Calculated properties

LDA gives MnPtNi2 (P4/mmm) (remark: doubtful) a mean Fermi velocity ⟨vF⟩ of 2.247 10⁵ m/s. EV93 predicts that Ta2HfS2Se4 (P3m1) (at 4 GPa) has an electronic DOS in a window of about ±0.2 eV centered on the Fermi energy of 0.550 states/eV per atom. PBEsol predicts that chalcopyrite-type CuPN2 (-2.4% uniaxial strain along [001]) has a V/N of 9.4 A^3/atom. Measurements on CO2 (alpha-CO2 (cubic), Pa-3) find a highest zone-centre phonon of 2344 cm⁻¹ (film, 65 K, infrared transmission spectroscopy). rev-vdW-DF2 gives carbon dioxide (P4_2/mnm) (at 1 GPa) (remark: without LO-TO splitting) a highest-frequency Γ mode without LO–TO splitting of 2333 cm^-1. PET-OMAD-S (machine-learned potential) predicts that Ag2ZnSiSSe3 (Cm) (+1.2% biaxial strain in the (001) plane) has an E(ε) − E(0) of 1.609 meV/atom and a mean in-plane normal stress in the tension-positive convention of 0.962 GPa. SevenNet-l3i5 (machine-learned potential) predicts that Ru2Ir9Co (P4/mmm) (-1% biaxial strain in the (100) plane) has a V/N of 14.1 A^3/atom. r2SCAN+rVV10 predicts that MnGeO2 (Cmc2_1) has a unit cell dimension a of 3.037 Å, a b-axis length of 14.83 Å, a lattice constant c of 4.709 Å, a D_calc of 4.999 g/cm³ and a mean nearest-neighbor separation of 1.929 Å. SG4 gives Sr2Zn2GeSn (P-6m2) a V/N of 25.6 A^3/atom. HSE06 gives Li2BaGeSTeSe2 (Cm) a D_calc of 4.222 g/cm³, a mean nearest-neighbor separation of 2.480 Å, a unit cell dimension a of 8.680 Å, a b-axis length of 9.763 Å, a lattice constant c of 6.510 Å and a β angle of the conventional unit cell of 129.5 deg. PBEsol gives Ni3Cu7 (C2/m) (+1% biaxial strain in the (010) plane) an electronic DOS in a window of about ±0.2 eV centered on the Fermi energy of 0.618 states/eV per atom, an E(ε) − E(0) of 1.040 meV/atom and a mean in-plane normal stress in the tension-positive convention of 1.571 GPa. LDA predicts that ordered HgS0.5Se0.5 (P3m1) (remark: doubtful: it includes the strain energy of another functional's geometry) has a formation energy of -0.19 eV/atom. HSE06+D3 gives AlGaS3 (R3m) an electron band mass of 0.32 m₀. r2SCAN+rVV10 predicts that Sn4H8N2S2 (C2/c) (+2% biaxial strain in the (001) plane) has a unit cell dimension a of 14.55 Å, a b-axis length of 5.658 Å, a lattice constant c of 13.28 Å, a D_calc of 3.545 g/cm³, a mean nearest-neighbor separation of 1.768 Å and a minimum first-shell distance around H of 1.706 Å. When unstrained Ti3Al (P63/mmc) is measured, the volume is 16.72 Å³/atom (300 K, diffraction). r²SCAN predicts that trititanium aluminide (P6_3/mmc) (-1.2% biaxial strain in the (10-10) plane) has a V/N of 16.3 A^3/atom. HSE06 gives molybdenum diphosphide (Cmc2_1) (at 9 GPa) a V/N of 13.8 A^3/atom. MACE-MPA-0+D3(BJ) (machine-learned potential) predicts that C3H20Cl2N2O5Pt (P-1) (at 1.5 GPa) (remark: without LO-TO splitting) has a highest-frequency Γ mode without LO–TO splitting of 3683 cm^-1. CHGNet 0.3.0 (machine-learned potential) gives Ti4CrN4 (I4/m) (+3.6% biaxial strain in the (001) plane) a V/N of 10.8 A^3/atom. HSE06 predicts that LiCoSi2O6 (R3) (remark: doubtful) has a calculated Eg of 5.02 eV. rev-vdW-DF2 predicts that SnHfMoS6 (P3m1) (at 6 GPa) has a V/N of 18.9 A^3/atom. PET-OMat-S (machine-learned potential) predicts that Sn2GeSiN4 (I-42m) has a V/N of 13.7 A^3/atom. PBEsol gives Ga2AlSbSe3 (Cm) a V/N of 26.6 A^3/atom. HSE06 predicts that Rb2AgYF6 (Fm-3m) has a D_calc of 4.129 g/cm³, a mean nearest-neighbor separation of 2.402 Å, a unit cell dimension a of 9.185 Å and a mean bond length between the Ag site and its 6 nearest neighbours of 2.438 Å. r²SCAN predicts that HfTi2PdNi3P4 (Pm) (+1% biaxial strain in the (001) plane) has an electronic DOS in a window of about ±0.4 eV centered on the Fermi energy of 0.346 states/eV per atom, an E(ε) − E(0) of 2.577 meV/atom and a mean in-plane normal stress in the tension-positive convention of 2.845 GPa. r²SCAN gives barium tetratitanate (Pmmn) (remark: doubtful) a reciprocal of the direction-averaged inverse hole effective mass of 2.727 m₀.